According to DFT (PBEsol), HfGe [Fm-3m] has a density of electronic states g(E) within roughly 0.2 eV on either side of the Fermi level of 0.269 states/eV per atom, a Fermi velocity averaged over the Fermi surface of 4.864 10⁵ m/s, an orientationally averaged unscreened plasma frequency of 2.858 eV and a ⟨ρλ⟩ (orientational average) of 32.30 10⁻¹⁶ Ω m².
According to hybrid DFT (HSE06), Zr2O [P-3m1] has a density of electronic states g(E) within roughly 0.2 eV on either side of the Fermi level of 0.235 states/eV per atom and a Fermi velocity averaged over the Fermi surface of 6.942 10⁵ m/s.
According to DFT-LDA, anti-NiAs-type NbN (+1.5% uniaxial strain parallel to [1-100]) has a density of electronic states g(E) within roughly 0.2 eV on either side of the Fermi level of 0.216 states/eV per atom, a Fermi velocity averaged over the Fermi surface of 4.693 10⁵ m/s, an E_strain of 3.668 meV/atom and a tension-positive uniaxial stress of 7.536 GPa.
At the hybrid DFT (HSE06) level, NbMg4O5 [I4/m] shows a density of electronic states g(E) within roughly 0.2 eV on either side of the Fermi level of 0.191 states/eV per atom.
According to DFT (r2SCAN), Ti2ZnGe3 [Amm2] (+1% biaxial strain in the (100) plane) has a density of electronic states g(E) within roughly 0.2 eV on either side of the Fermi level of 0.474 states/eV per atom, an E_strain of 1.974 meV/atom and an average of the two in-plane principal stresses (tension taken as positive) of 1.934 GPa.
At the LDA+SOC level, RuSrP [P4/nmm] (biaxial ε_∥ = -1.6%, (001) plane) shows a density of electronic states g(E) within roughly 0.2 eV on either side of the Fermi level of 0.533 states/eV per atom.
At the mBEEF level, CoRuLaB2 [I-4m2] shows a density of electronic states g(E) within roughly 0.2 eV on either side of the Fermi level of 0.260 states/eV per atom.
According to WC, Ga3ZnTa2 [R-3m] has a density of electronic states g(E) within roughly 0.2 eV on either side of the Fermi level of 0.234 states/eV per atom.
According to SCAN, PtRh2LuB [P4/mmm] has a density of electronic states g(E) within roughly 0.2 eV on either side of the Fermi level of 0.053 states/eV per atom.
According to hybrid DFT (HSE06), MnCo2Al4 [R-3m] (remark: not the ground state) has a density of electronic states g(E) within roughly 0.2 eV on either side of the Fermi level of 0.278 states/eV per atom, a spin polarization around the Fermi energy of -28.35 %, a shear modulus (VRH average) of 84.14 GPa, a Hill Young's modulus E_H of 209.5 GPa, a C11 of 267.3 GPa and a C12 of 91.04 GPa.
At the OFR2 level, In4AsP3 [Pm-3m] (+2% uniaxial strain parallel to [110]) shows a density of electronic states g(E) within roughly 0.2 eV on either side of the Fermi level of 0.576 states/eV per atom, an E_strain of 2.047 meV/atom and a tension-positive uniaxial stress of 1.683 GPa.
At the DFT-LDA level, orthorhombic CrB shows a density of electronic states g(E) within roughly 0.2 eV on either side of the Fermi level of 0.678 states/eV per atom and a Fermi velocity averaged over the Fermi surface of 3.368 10⁵ m/s.
According to DFT (r2SCAN), AlNi6Zr [P4/mmm] (biaxial ε_∥ = -3%, (110) plane) has a density of electronic states g(E) within roughly 0.2 eV on either side of the Fermi level of 0.638 states/eV per atom, an E_strain of 23.33 meV/atom and an average of the two in-plane principal stresses (tension taken as positive) of -10.65 GPa.
According to WC, SnCdPb2Te4 [P4mm] (biaxial ε_∥ = -2.4%, (110) plane) has a density of electronic states g(E) within roughly 0.2 eV on either side of the Fermi level of 0.119 states/eV per atom.
According to DFT (PBEsol), Zn4Au3Pd [P4/mmm] has a density of electronic states g(E) within roughly 0.2 eV on either side of the Fermi level of 0.275 states/eV per atom.
According to mBEEF, ScBaSi [P4/nmm] has a density of electronic states g(E) within roughly 0.2 eV on either side of the Fermi level of 0.939 states/eV per atom.
According to DFT-LDA, InBNP [Pmc2_1] has a density of electronic states g(E) within roughly 0.2 eV on either side of the Fermi level of 0.093 states/eV per atom.
According to DFT (PBEsol), Nb4B2SnTe [P-6m2] (-2.4% uniaxial strain parallel to [11-20]) has a density of electronic states g(E) within roughly 0.2 eV on either side of the Fermi level of 0.432 states/eV per atom, an E_strain of 5.196 meV/atom and a tension-positive uniaxial stress of -4.647 GPa.
According to vdW-DF, In4SSe5 [C2/m] has a density of electronic states g(E) within roughly 0.2 eV on either side of the Fermi level of 0.106 states/eV per atom.
At the MVS level, Mo2W [P-1] (biaxial ε_∥ = +3%, (010) plane) shows a density of electronic states g(E) within roughly 0.2 eV on either side of the Fermi level of 0.535 states/eV per atom.
According to DFT (PBEsol), FeMn3Hf2 [R-3m] (-1% uniaxial strain parallel to [0001]) has a density of electronic states g(E) within roughly 0.2 eV on either side of the Fermi level of 0.941 states/eV per atom, a spin polarization around the Fermi energy of 14.88 %, a maximum atom-resolved spin moment of 1.495 μB, an E_strain of 1.042 meV/atom and a tension-positive uniaxial stress of -2.429 GPa.
According to rMGGAC, AgCuSn4 [P4/mmm] has a density of electronic states g(E) within roughly 0.2 eV on either side of the Fermi level of 0.438 states/eV per atom.
At the HSEsol level, Ta2Ge [I4/mmm] (at the lattice parameters of Ta2Sn) shows a density of electronic states g(E) within roughly 0.2 eV on either side of the Fermi level of 0.310 states/eV per atom and a Fermi velocity averaged over the Fermi surface of 7.139 10⁵ m/s.
At the DFT (PBEsol) level, PtV2C [R3m] shows a density of electronic states g(E) within roughly 0.2 eV on either side of the Fermi level of 0.697 states/eV per atom, a Fermi velocity averaged over the Fermi surface of 3.098 10⁵ m/s, a shear modulus (VRH average) of 127.8 GPa, a Hill Young's modulus E_H of 330.2 GPa, a C11 of 430.1 GPa and a C12 of 169.0 GPa.
At the hybrid DFT (HSE06) level, MnCo2Ge [Fm-3m] (at 2.5 GPa) shows a density of electronic states g(E) within roughly 0.2 eV on either side of the Fermi level of 0.396 states/eV per atom, a spin polarization around the Fermi energy of -15.25 % and a maximum atom-resolved spin moment of 3.612 μB. Experimentally, MnCo2Ge (Fm-3m) at ambient pressure has an ordered moment of 3.25 μB (for Mn, XMCD).
According to hybrid DFT (HSE06), InTa2C [P6_3/mmc] has a density of electronic states g(E) within roughly 0.2 eV on either side of the Fermi level of 0.328 states/eV per atom.
According to vdW-DF2, ZrAg5O3 [P31m] has a density of electronic states g(E) within roughly 0.2 eV on either side of the Fermi level of 0.170 states/eV per atom.
At the hybrid DFT (HSE06) level, Ga2Au2CaSr [P-3m1] (+0.75% uniaxial strain parallel to [1-100]) shows a density of electronic states g(E) within roughly 0.2 eV on either side of the Fermi level of 0.437 states/eV per atom, an E_strain of 0.226 meV/atom and a tension-positive uniaxial stress of 0.567 GPa.
At the TM level, PdPtSi [F-43m] shows a density of electronic states g(E) within roughly 0.2 eV on either side of the Fermi level of 0.469 states/eV per atom and a Fermi velocity averaged over the Fermi surface of 6.194 10⁵ m/s.
According to hybrid DFT (HSE06), ZrHfCN [Pmn2_1] (at the lattice parameters of HfMoCN) has a density of electronic states g(E) within roughly 0.2 eV on either side of the Fermi level of 0.174 states/eV per atom.
At the LAK level, Au4Sc [I4/m] shows a density of electronic states g(E) within roughly 0.2 eV on either side of the Fermi level of 0.277 states/eV per atom.
At the DFT (PBEsol) level, Zn2PtTi3 [P-3m1] shows a density of electronic states g(E) within roughly 0.2 eV on either side of the Fermi level of 1.109 states/eV per atom, a C11 of 227.2 GPa, a C12 of 134.6 GPa, a C13 of 84.56 GPa, a C33 of 262.5 GPa and a C44 of 22.41 GPa.